Crystal	Symmetry	Method	Remark	top zone-centre optical mode [1/cm]	measured
rhombohedral CsGeBr3	R3m	r²SCAN+rVV10	without LO-TO splitting	160	highest zone-centre phonon = 160 cm⁻¹ (powder, unpolarised Raman)
KNa2(BF4)F2	I-4m2	r²SCAN+rVV10	without LO-TO splitting	1124	-
Cd(OH)F	Pmn21	r2SCAN meta-GGA	without LO-TO splitting	3529	-
calcium azide (Ca(N3)2)	Fddd	r²SCAN+rVV10	without LO-TO splitting	2191	-
ThGeMoO7	R3m	r2SCAN meta-GGA	without LO-TO splitting	991	-
Cs2I3Br	C2/m	r²SCAN+rVV10	without LO-TO splitting	150	-
SnSiF6	P1	r2SCAN meta-GGA	without LO-TO splitting	737	-
BaCa2F6	Immm	HSE06 hybrid DFT	without LO-TO splitting	364	-
MgZn2P2	P-3m1	r2SCAN meta-GGA	without LO-TO splitting	302	-
Ga2GeO5	C2/m	r2SCAN meta-GGA	without LO-TO splitting	832	-
Zr3Pd4As4	P-43m	r²SCAN+rVV10	without LO-TO splitting	238	-
chalcopyrite ZnSiAs2	I-42d	r²SCAN+rVV10	without LO-TO splitting	400	-